Simulation summary

HSE12s run on NiPt5As in P4/mmm finished: magnetization M = 0.00 Bohr magnetons per atom
PBEsol run on Pt10TiHf in C2/m finished: near-Fermi-level density of states (DOS, window half-width ≈ 0.4 eV) = 0.769 states/eV per atom
r2SCAN run on SnTe in P63/mmc, in the unit cell of PbTe finished: bulk modulus = 31 GPa; vs measured: unstrained SnTe (cubic, Fm-3m): bulk modulus 44.7 GPa (single crystal, 150 K, from single-crystal elastic constants)
PBEsol+DMFT run on TiTe2 in P63/mmc finished: largest screened d-shell local moment in the paramagnetic phase = 0.108 μ_B, maximum instantaneous local moment of a d shell = 1.525 μ_B, QP mass enhancement = 1.126
PET-MAD-S 1.6 (machine-learned potential) run on Ag2CuPTe4 in I-4 (remark: without LO-TO splitting) finished: highest Γ-point phonon frequency = 294 cm^-1
PBEsol run on GaFe6Ta in P4/mmm, ε = +3% along [001], all other strain components zero finished: near-Fermi-level density of states (DOS, window half-width ≈ 0.2 eV) = 0.657 states/eV per atom, spin polarization near the Fermi level = -52.38 %, largest on-site spin moment = 2.157 μ_B, tension-positive uniaxial stress = 7.704 GPa
r²SCAN+D3(BJ) run on C6H6IP in P21/m finished: theoretical min. direct gap = 3.062 eV
SevenNet-0 (machine-learned potential) run on CoIr2Pd3 in R32 finished: heat of formation = 0.10 eV per atom
PBEsol run on V3GeN in Cmcm, (001) plane strained biaxially by +3.6% finished: theoretical energy band gap = 0.00 eV
HSE06 run on Bi2Sn3Se6 in P-31m finished: theoretical energy band gap = 0.00 eV
HSE06 run on SrBaGeS4 in P21/m, -1.6% uniaxial deformation along [100] finished: theoretical min. direct gap = 3.762 eV, ΔE vs. the undeformed cell = 0.924 meV/atom, tension-positive uniaxial stress = -0.631 GPa
PBEsol run on ZrTaHf in P3m1 finished: lattice constant a = 4.825 Å, c lattice constant = 3.001 Å, volumetric mass density = 12.37 g/cm3, nearest-neighbor distance averaged over all atoms = 2.895 Å, minimum Ta–neighbor distance d_min = 2.842 Å
PBEsol run on IrFeO4 in I41md finished: magnetization M = 0.00 Bohr magnetons per atom
r2SCAN run on L12 Pd3Cr, (001) plane strained biaxially by -0.8% finished: near-Fermi-level density of states (DOS, window half-width ≈ 0.4 eV) = 1.089 states/eV per atom, largest on-site spin moment = 3.554 μ_B, ΔE vs. the undeformed cell = 0.927 meV/atom, average in-plane stress (tensile positive) = -1.321 GPa
HSE06+BSE run on CH4 in I-43m, at 1 GPa finished: lowest direct exciton binding energy = 1.740 eV, lowest bright exciton energy = 7.960 eV, 589 nm refractive index with excitonic contributions included = 1.580
r2SCAN run on GaCu3Te4 in I-42m finished: volumetric mass density = 6.143 g/cm3, nearest-neighbor distance averaged over all atoms = 2.555 Å, lattice constant a = 5.910 Å, c lattice constant = 11.93 Å, avg. NN distance at the Cu site (4 neighbors) = 2.545 Å
rVV10 run on C2H10N2OSe3W in P21/c, in the unit cell of C2H10N2OS3W (remark: doubtful: two programs disagree under rVV10) finished: conduction-band effective mass = 3.03 m_e
PBE0-1/3 run on Cs2LiCrF6 in P-3m1 finished: V/N = 17.4 Å3/atom
mBJ run on Cd3Be2SSe4 in I-4m2, (001) plane strained biaxially by -3% finished: theoretical min. direct gap = 2.004 eV
PBEsol run on Sc5In3 in I4/mmm finished: V/N = 22.0 Å3/atom
RPA@r²SCAN run on Nb3CrC2N2 in P3m1 finished: heat of formation = -0.58 eV per atom
SCAN+rVV10 run on C3H12TlN in R3m, under 3 GPa (remark: doubtful) finished: directional harmonic mean hole mass ⟨1/mh*⟩⁻¹ = 0.918 m_e
TASK run on C5H6N2O4 in P-1, (010) plane strained biaxially by +3% finished: theoretical energy band gap = 3.99 eV
HSE03 run on HfAlAgSe4 in I-4 finished: theoretical min. direct gap = 2.814 eV
HSE06+D3(BJ) run on S2As2O9 in P21/c, under 1 GPa (remark: doubtful: the result may have an error that comes from the set-up or the analysis) finished: conduction-band effective mass = 1.63 m_e
SCAN run on Hf2Si3N5 in I4/mmm (remark: doubtful: it includes the strain energy of another functional's geometry) finished: heat of formation = -0.69 eV per atom
r2SCAN run on TaPbSe2 in P63/mmc finished: V/N = 24.5 Å3/atom; vs measured: TaPbSe2 (P-6m2): volume 23.96 Å³/atom (diffraction)
PBEsol run on TiSrH4 in R-3m, under 6 GPa (remark: without LO-TO splitting) finished: highest Γ-point phonon frequency = 1641 cm^-1
PBEsol run on B2 PuS finished: heat of formation = -1.68 eV per atom; vs measured: PuS (Fm-3m): formation enthalpy -105 kcal/mol (298 K)
PBEsol run on PtPdB in Pmn21 finished: V/N = 12.7 Å3/atom
r²SCAN+rVV10 run on MoTa4SSe9 in R3m, +2.4% biaxial strain in (0001), no Poisson relaxation finished: theoretical energy band gap = 0.00 eV
PBEsol run on Al4BaO7 in C2/c, ε = +3.6% along [001], all other strain components zero finished: tension-positive uniaxial stress = 6.628 GPa